Calculated properties

| Crystal | Symmetry | Case | Method | Remark | Result | lab value |
|---|---|---|---|---|---|---|
| wurtzite AlAs | P63mc, no. 186 | - | DFT-PBE | - | C33 141.7 GPa; C44 32.48 GPa; VRH Poisson's ratio 0.253; Vickers hardness HV from an empirical formula 5.944 GPa; aggregate compressional wave velocity VP 5.767 km/s; polycrystalline transverse sound velocity 3.314 km/s | AlAs (F-43m): Knoop hardness 5 GPa, longitudinal speed of sound 5.7 km/s (approximate, derived from GaAs/AlAs superlattice line frequencies with elastic model, along growth axis, Raman folded acoustic phonons); AlAs (zincblende, F-43m): Poisson's ratio 0.3 |
| ordered Al0.5Ga0.5N | P3m1, no. 156 | - | PET-OMat-S (machine-learned potential) | without LO-TO splitting | highest phonon wavenumber at q = 0 (without LO–TO splitting) 687 cm^-1 | - |
| TiCu | P-6m2 | - | AM05 | - | electronic density of states near the Fermi level (within about 0.2 eV) 1.060 states/eV per atom; average Fermi velocity 2.943 10⁵ m/s | - |
| AgCuS | Cmcm, no. 63 | - | DFT (LDA) | doubtful: it relaxed to a cell whose proportions differ from the given one's by over 8% | bulk modulus K 57 GPa | - |
| LuMn4Al8 | I4/mmm, no. 139 | P = 4 GPa | DFT-PBEsol | - | electronic density of states near the Fermi level (within about 0.4 eV) 0.624 states/eV per atom | - |
| BaCaTi2O6 | P4/mmm | -0.8% uniaxial strain along [110] | DFT-r2SCAN | - | electron effective mass m* 0.62 mₑ | - |
| ordered SnS0.5SeTe0.5 | P3m1, no. 156 | - | PBE+D3(BJ) | - | ΔEf -0.18 eV per atom | - |
| Na2Hg | I4/mcm, no. 140 | - | WC | doubtful | electronic density of states near the Fermi level (within about 0.2 eV) 0.420 states/eV per atom | - |
| ordered Ge0.5Si0.5O2 | Cmmm, no. 65 | +1% (001) biaxial strain | DFT-PBEsol | - | εs 13.0 | - |
| Pd | - | - | PBE+SOC | - | cell volume per atom 15.2 Å³/atom | volume 14.75 Å³/atom (diffraction) |
| ordered PbS0.25Se0.25Te0.5 | Pmm2, no. 25 | - | DFT-HSE06 | - | calculated lowest direct bandgap 0.868 eV | - |
| MoSeTe | P-6m2, no. 187 | - | PBE+D3(BJ) | - | cell volume per atom 21.8 Å³/atom | - |